Calculated properties

Compound & Space group & Case & Theory & Remark & Result & experiment \\
\hline
tetragonal AgIn$_2$PSe$_2$ & I$\bar{4}$m2, No. 119 & - & PET-OMat-S (machine-learned potential) & - & elastic constant C$_{44}$ 24.72 GPa; polycrystalline Poisson's ratio ν (Hill average) 0.327; v$_L$ (polycrystal) 3.768 km s⁻¹; transverse wave speed c$_T$ in a polycrystalline solid 1.911 km s⁻¹; Debye temperature derived from elastic moduli 209.7 K & - \\
tetragonal Rb$_2$CdPbTe$_4$ & I$\bar{4}$2m, No. 121 & - & PET-OMAD-S (machine-learned potential) & - & elastic constant C$_{44}$ 3.77 GPa; polycrystalline Poisson's ratio ν (Hill average) 0.330; v$_L$ (polycrystal) 2.136 km s⁻¹; transverse wave speed c$_T$ in a polycrystalline solid 1.076 km s⁻¹; Debye temperature derived from elastic moduli 109.2 K & - \\
cubic Mn$_6$FeGaO$_2$ & Fm$\bar{3}$m, No. 225 & - & PBEsol & - & elastic constant C$_{44}$ 26.83 GPa; maximum local spin moment 2.813 μ_B; polycrystalline Poisson's ratio ν (Hill average) 0.350; v$_L$ (polycrystal) 4.652 km s⁻¹; transverse wave speed c$_T$ in a polycrystalline solid 2.234 km s⁻¹; Debye temperature derived from elastic moduli 332.8 K & - \\
hexagonal Hf$_2$Rh$_2$GaAl & P$\bar{6}$m2, No. 187 & - & MACE-MPA-0 (machine-learned potential) & - & elastic constant C$_{44}$ 23.33 GPa; polycrystalline Poisson's ratio ν (Hill average) 0.386; v$_L$ (polycrystal) 4.347 km s⁻¹; transverse wave speed c$_T$ in a polycrystalline solid 1.871 km s⁻¹; Debye temperature derived from elastic moduli 245.8 K & - \\
hexagonal Sc$_3$Ir$_2$Mg$_3$ & P$\bar{6}$2m, No. 189 & - & MACE-MPA-0 (machine-learned potential) & - & elastic constant C$_{44}$ 30.32 GPa; polycrystalline Poisson's ratio ν (Hill average) 0.345; v$_L$ (polycrystal) 4.400 km s⁻¹; transverse wave speed c$_T$ in a polycrystalline solid 2.139 km s⁻¹; Debye temperature derived from elastic moduli 264.9 K & - \\
CaGeTe2 & P4/mmm & - & HSE06 & - & elastic constant C$_{44}$ 17.17 GPa; polycrystalline Poisson's ratio ν (Hill average) 0.238; v$_L$ (polycrystal) 4.040 km s⁻¹; transverse wave speed c$_T$ in a polycrystalline solid 2.369 km s⁻¹; Debye temperature derived from elastic moduli 252.5 K & - \\
hexagonal CrMoC$_2$ & P$\bar{6}$m2, No. 187 & - & MACE-MPA-0 (machine-learned potential) & - & elastic constant C$_{44}$ 118.5 GPa; polycrystalline Poisson's ratio ν (Hill average) 0.311; v$_L$ (polycrystal) 8.276 km s⁻¹; transverse wave speed c$_T$ in a polycrystalline solid 4.333 km s⁻¹; Debye temperature derived from elastic moduli 682.5 K & - \\
trigonal NaMgBiI$_6$ & P312, No. 149 & - & MACE-MPA-0 (machine-learned potential) & - & elastic constant C$_{44}$ 2.92 GPa; polycrystalline Poisson's ratio ν (Hill average) 0.328; v$_L$ (polycrystal) 2.020 km s⁻¹; transverse wave speed c$_T$ in a polycrystalline solid 1.022 km s⁻¹; Debye temperature derived from elastic moduli 98.29 K & - \\
Zr2FeAl3 & P63/mmc & - & MACE-MPA-0 (machine-learned potential) & not the ground state & elastic constant C$_{44}$ 75.56 GPa; polycrystalline Poisson's ratio ν (Hill average) 0.282; v$_L$ (polycrystal) 6.259 km s⁻¹; transverse wave speed c$_T$ in a polycrystalline solid 3.450 km s⁻¹; Debye temperature derived from elastic moduli 449.3 K & - \\
cubic TaCo$_4$Cu & F$\bar{4}$3m, No. 216 & - & PBEsol & - & elastic constant C$_{44}$ 109.3 GPa; maximum local spin moment 0.743 μ_B; MAE per atom (> 0 for easy axis) 0.000 meV/atom; magnetocrystalline anisotropy energy per unit volume (positive values favor an easy axis) 0.000 MJ/m³; orbital moment of the most magnetic element 0.055 μ_B; polycrystalline Poisson's ratio ν (Hill average) 0.316 & - \\
NaCl-type NpN & - & - & PBEsol & - & elastic constant C$_{44}$ 61.69 GPa; maximum local spin moment 2.374 μ_B; polycrystalline Poisson's ratio ν (Hill average) 0.309; v$_L$ (polycrystal) 4.589 km s⁻¹; transverse wave speed c$_T$ in a polycrystalline solid 2.410 km s⁻¹; Debye temperature derived from elastic moduli 334.7 K & ordered moment = 1.4 μB (polycrystal, for Np) \\
rhombohedral NaCdF$_3$ & R3c, No. 161 & same cell size and shape as NaHgF$_3$ & PET-MAD-S 1.6 (machine-learned potential) & - & elastic constant C$_{44}$ 25.04 GPa; polycrystalline Poisson's ratio ν (Hill average) 0.300; v$_L$ (polycrystal) 4.138 km s⁻¹; transverse wave speed c$_T$ in a polycrystalline solid 2.212 km s⁻¹; Debye temperature derived from elastic moduli 300.8 K & - \\
L12 ZrPt$_3$ & Pm$\bar{3}$m, No. 221 & - & PBEsol & - & elastic constant C$_{44}$ 138.3 GPa; polycrystalline Poisson's ratio ν (Hill average) 0.295; v$_L$ (polycrystal) 4.830 km s⁻¹; transverse wave speed c$_T$ in a polycrystalline solid 2.603 km s⁻¹; Debye temperature derived from elastic moduli 343.6 K & - \\
trigonal Ir$_5$Al$_7$ & P3m1, No. 156 & - & SevenNet-0 (machine-learned potential) & - & elastic constant C$_{44}$ 52.10 GPa; polycrystalline Poisson's ratio ν (Hill average) 0.392; v$_L$ (polycrystal) 5.258 km s⁻¹; transverse wave speed c$_T$ in a polycrystalline solid 2.217 km s⁻¹; Debye temperature derived from elastic moduli 304.5 K & - \\
MgPb3S2Se2 & R3m & - & PET-MAD-S 1.6 (machine-learned potential) & - & elastic constant C$_{44}$ 38.55 GPa; polycrystalline Poisson's ratio ν (Hill average) 0.294; v$_L$ (polycrystal) 3.611 km s⁻¹; transverse wave speed c$_T$ in a polycrystalline solid 1.952 km s⁻¹; Debye temperature derived from elastic moduli 219.5 K & - \\
trigonal Rb$_2$LiMnH$_6$ & P$\bar{3}$m1, No. 164 & - & PET-OMat-S (machine-learned potential) & - & elastic constant C$_{44}$ 2.47 GPa; polycrystalline Poisson's ratio ν (Hill average) 0.266; v$_L$ (polycrystal) 3.123 km s⁻¹; transverse wave speed c$_T$ in a polycrystalline solid 1.763 km s⁻¹; Debye temperature derived from elastic moduli 236.0 K & - \\
rhombohedral MoPF$_6$ & R$\bar{3}$, No. 148 & - & MACE-MPA-0 (machine-learned potential) & doubtful: it relaxed to a cell whose proportions differ from the given one's by over 8% & elastic constant C$_{44}$ 29.12 GPa; polycrystalline Poisson's ratio ν (Hill average) 0.225; v$_L$ (polycrystal) 4.836 km s⁻¹; transverse wave speed c$_T$ in a polycrystalline solid 2.880 km s⁻¹; Debye temperature derived from elastic moduli 372.1 K & - \\
LaPtPdAl2 & P4/nmm & - & PET-OMat-S (machine-learned potential) & - & elastic constant C$_{44}$ 26.67 GPa; polycrystalline Poisson's ratio ν (Hill average) 0.423; v$_L$ (polycrystal) 3.901 km s⁻¹; transverse wave speed c$_T$ in a polycrystalline solid 1.423 km s⁻¹; Debye temperature derived from elastic moduli 177.8 K & - \\
tetragonal CeLu$_2$In$_3$ & P4/mmm, No. 123 & - & PET-OMat-S (machine-learned potential) & - & elastic constant C$_{44}$ 44.22 GPa; polycrystalline Poisson's ratio ν (Hill average) 0.317; v$_L$ (polycrystal) 3.007 km s⁻¹; transverse wave speed c$_T$ in a polycrystalline solid 1.558 km s⁻¹; Debye temperature derived from elastic moduli 175.1 K & - \\
rhombohedral MgBe$_3$SeTe$_3$ & R3m, No. 160 & - & PET-MAD-S 1.6+D3(BJ) (machine-learned potential) & - & elastic constant C$_{44}$ 23.49 GPa; polycrystalline Poisson's ratio ν (Hill average) 0.266; v$_L$ (polycrystal) 4.533 km s⁻¹; transverse wave speed c$_T$ in a polycrystalline solid 2.560 km s⁻¹; Debye temperature derived from elastic moduli 297.4 K & - \\
rhombohedral ZnSnCl$_6$ & R$\bar{3}$, No. 148 & - & PET-MAD-S 1.6 (machine-learned potential) & - & elastic constant C$_{44}$ 22.23 GPa; polycrystalline Poisson's ratio ν (Hill average) 0.252; v$_L$ (polycrystal) 4.178 km s⁻¹; transverse wave speed c$_T$ in a polycrystalline solid 2.406 km s⁻¹; Debye temperature derived from elastic moduli 280.2 K & - \\
hexagonal Pd$_2$BiTe & P$\bar{6}$m2, No. 187 & - & MACE-MPA-0 (machine-learned potential) & - & elastic constant C$_{44}$ 24.72 GPa; polycrystalline Poisson's ratio ν (Hill average) 0.372; v$_L$ (polycrystal) 3.341 km s⁻¹; transverse wave speed c$_T$ in a polycrystalline solid 1.506 km s⁻¹; Debye temperature derived from elastic moduli 178.6 K & - \\
hexagonal TaMnGaC & P$\bar{6}$m2, No. 187 & - & PET-OMat-S (machine-learned potential) & - & elastic constant C$_{44}$ 115.5 GPa; polycrystalline Poisson's ratio ν (Hill average) 0.245; v$_L$ (polycrystal) 5.311 km s⁻¹; transverse wave speed c$_T$ in a polycrystalline solid 3.088 km s⁻¹; Debye temperature derived from elastic moduli 435.6 K & - \\
rhombohedral Pd$_3$Pb$_4$ & R$\bar{3}$m, No. 166 & - & PET-MAD-S 1.6 (machine-learned potential) & - & elastic constant C$_{44}$ 26.28 GPa; polycrystalline Poisson's ratio ν (Hill average) 0.386; v$_L$ (polycrystal) 2.900 km s⁻¹; transverse wave speed c$_T$ in a polycrystalline solid 1.248 km s⁻¹; Debye temperature derived from elastic moduli 146.2 K & - \\
tetragonal YCuCoP$_2$ & I$\bar{4}$m2, No. 119 & - & PET-OMat-S (machine-learned potential) & - & elastic constant C$_{44}$ 79.13 GPa; polycrystalline Poisson's ratio ν (Hill average) 0.275; v$_L$ (polycrystal) 5.903 km s⁻¹; transverse wave speed c$_T$ in a polycrystalline solid 3.291 km s⁻¹; Debye temperature derived from elastic moduli 448.7 K & - \\
trigonal V$_3$Si$_5$C$_8$ & P3m1, No. 156 & - & PET-OMat-S (machine-learned potential) & - & elastic constant C$_{44}$ 59.97 GPa; polycrystalline Poisson's ratio ν (Hill average) 0.290; v$_L$ (polycrystal) 9.364 km s⁻¹; transverse wave speed c$_T$ in a polycrystalline solid 5.096 km s⁻¹; Debye temperature derived from elastic moduli 761.9 K & - \\
Pt3Cu5 & P4mm & - & SevenNet-l3i5 (machine-learned potential) & - & elastic constant C$_{44}$ 95.89 GPa; polycrystalline Poisson's ratio ν (Hill average) 0.362; v$_L$ (polycrystal) 4.363 km s⁻¹; transverse wave speed c$_T$ in a polycrystalline solid 2.031 km s⁻¹; Debye temperature derived from elastic moduli 287.0 K & - \\
tetragonal ordered Au$_3$In$_{0.5}$Al$_{0.5}$ & P4/mmm, No. 123 & - & MACE-MPA-0 (machine-learned potential) & - & elastic constant C$_{44}$ 5.59 GPa; polycrystalline Poisson's ratio ν (Hill average) 0.472; v$_L$ (polycrystal) 2.833 km s⁻¹; transverse wave speed c$_T$ in a polycrystalline solid 0.653 km s⁻¹; Debye temperature derived from elastic moduli 84.64 K & - \\
tetragonal PtAg$_3$ & I4/mmm, No. 139 & - & EAM (force field) & - & elastic constant C$_{44}$ 66.00 GPa; polycrystalline Poisson's ratio ν (Hill average) 0.360; v$_L$ (polycrystal) 3.899 km s⁻¹; transverse wave speed c$_T$ in a polycrystalline solid 1.823 km s⁻¹; Debye temperature derived from elastic moduli 243.3 K & - \\
LiCuPb2Cl6 & R3 & - & SevenNet-l3i5 (machine-learned potential) & - & elastic constant C$_{44}$ 7.28 GPa; polycrystalline Poisson's ratio ν (Hill average) 0.343; v$_L$ (polycrystal) 2.550 km s⁻¹; transverse wave speed c$_T$ in a polycrystalline solid 1.247 km s⁻¹; Debye temperature derived from elastic moduli 137.5 K & - \\
Sc5Ag4Cd & P4/mmm & - & PET-OMat-S (machine-learned potential) & - & elastic constant C$_{44}$ 42.71 GPa; polycrystalline Poisson's ratio ν (Hill average) 0.341; v$_L$ (polycrystal) 4.212 km s⁻¹; transverse wave speed c$_T$ in a polycrystalline solid 2.071 km s⁻¹; Debye temperature derived from elastic moduli 252.2 K & - \\
hexagonal Mg$_2$CoAl & P6$_3$/mmc, No. 194 & - & PET-OMat-S (machine-learned potential) & - & elastic constant C$_{44}$ 50.56 GPa; polycrystalline Poisson's ratio ν (Hill average) 0.289; v$_L$ (polycrystal) 5.966 km s⁻¹; transverse wave speed c$_T$ in a polycrystalline solid 3.248 km s⁻¹; Debye temperature derived from elastic moduli 420.9 K & - \\